Calculated properties

- WMoSe$_{4}$ (Pmma), (100) in-plane biaxial strain of +3%: PBE+D3(BJ) volume per atom 20.8 A^3/atom
- Zr$_{2}$SnPtSe$_{8}$, nanosheet: LAK CBM depth below vacuum 4.98 eV
- PbGe$_{3}$ (Cm), same cell size and shape as SnGe$_{3}$: DFT-PBEsol average nearest-neighbor distance 2.499 angstrom, mean distance between the lead site and the 4 closest atoms 2.765 angstrom
- KScZr$_{2}$O$_{6}$ (Amm2): SevenNet-l3i5+D3(BJ) (machine-learned potential) volume per atom 14.3 A^3/atom
- Ga$_{2}$S$_{2}$Se (Imm2), (100) in-plane biaxial strain of +2.4%: GW (G₀W₀@PBE) calculated E$_{g}$ (direct) 1.676 eV
- Sc2InAlO6 (R3), -2% biaxial strain in the (0001) plane: DFT-HSE06 calculated E$_{g}$ (direct) 5.900 eV
- NbWTe₄ (P6̄m2, hexagonal), +3.6% uniaxial strain parallel to [11̄00]: DFT (LDA) density of states within about 0.2 eV of the Fermi energy 0.550 states/eV per atom
- SbAl$_{5}$P$_{3}$As$_{3}$ (Cm): DFT-PBE ΔE$_{f}$ -0.36 eV atom⁻¹
- Mn$_{3}$FeSiO$_{7}$ (P6$_{3}$): PBE+U lattice parameter a 8.077 angstrom, unit-cell parameter c 4.961 angstrom
- YTaO$_{4}$ (P$\bar{4}$m2), at 8 GPa: DFT-PBEsol volume per atom 10.8 A^3/atom; vs expt.: YTaO4 (P2/c) at ambient pressure: volume = 12.22 Å³/atom (diffraction)
- Al₂GaInO₆ (R3, No. 146), -1% equibiaxial strain in (101̄0): PBE+D3(BJ) electron band mass 0.28 m0
- In$_{3}$GaAlAs$_{5}$ (R3m), same cell size and shape as In$_{3}$GaAlP$_{5}$: DFT (LDA) hole effective mass m$_{h}$* harmonically averaged over directions 0.108 m0